Computed values

| Formula | Method | Remark | DOS within ~0.2 eV of EF [states/eV per atom] | Average Fermi velocity [10⁵ m/s] | DOS spin polarization near EF [%] | Maximum local spin moment [Bohr magnetons] | experiment |
|---|---|---|---|---|---|---|---|
| rock-salt CrN | PBE | not the ground state | 1.012 | 2.144 | 76.84 | 2.421 | ordered moment 2.4 μB (for Cr, in the orthorhombic phase below the Néel point, by neutron diffraction) |